Computed values

crystal  symmetry  system  expt.  theory  remark  result
Mo$_2$CoNiSi$_2$  R-3m, No. 166  +2% biaxial strain in the (0001) plane  -  optB88-vdW  -  mean density of states in a window of roughly ±0.2 eV centred on E$_F$ 0.577 states/eV per atom
Hg$_2$ZnTe$_3$  C2, No. 5  -2% biaxial strain in the (100) plane  -  PET-OMat-S (machine-learned potential)  -  energy relative to the unstrained structure 2.219 meV/atom; mean in-plane stress (negative in compression) -0.571 GPa
BAl3As4  Amm2  -1.5% biaxial strain in the (100) plane  -  PBEsol  -  direction-averaged hole mass m$_h$ (harmonic mean) 0.260 mₑ; energy relative to the unstrained structure 5.226 meV/atom; mean in-plane stress (negative in compression) -2.739 GPa
rock-salt NaI  -  +1.2% biaxial strain in the (001) plane  unstrained NaI (Fm-3m): volume = 33.90 Å³/atom (diffraction)  PBEsol  -  volume per atom 33.3 Å^3/atom
emplectite CuBiS$_2$  -  +3% uniaxial strain along [100], other dimensions held  unstrained CuBiS2 (Pnma): band gap = 1.65 eV  PBE  -  calculated band gap 0.43 eV
YNi$_4$Al  P-6m2, No. 187  +2% biaxial strain in the (10-10) plane  -  PBE  -  volume per atom 14.6 Å^3/atom
GaAlNSb  Pmm2  -  -  BLYP  doubtful: it includes the strain energy of another functional's geometry  heat of formation -0.18 eV per atom
PbSn$_2$C$_3$  P3m1, No. 156  -  -  PBEsol  -  K$_0$ 117 GPa
Ta$_2$NbW$_2$C$_5$  R-3m, No. 166  at 5 GPa  -  PBE  -  volume per atom 10.8 Å^3/atom
TaMoW$_2$  F-43m, No. 216  -  -  rev-vdW-DF2  -  mean density of states in a window of roughly ±0.2 eV centred on E$_F$ 0.430 states/eV per atom; average band velocity magnitude at E$_F$ 7.530 10⁵ m/s; Voigt–Reuss–Hill shear modulus 124.1 GPa; Young's modulus (Voigt–Reuss–Hill average) 323.5 GPa; elastic modulus C$_{11}$ 473.8 GPa; elastic modulus C$_{12}$ 175.0 GPa
AlTaN$_2$O  Fmmm, No. 69  -  -  LDA  doubtful  mean density of states in a window of roughly ±0.2 eV centred on E$_F$ 0.040 states/eV per atom
SnGe$_2$SiO$_8$  C2/m, No. 12  +3% biaxial strain in the (001) plane  -  PBE0@PBE  -  calculated band gap 4.33 eV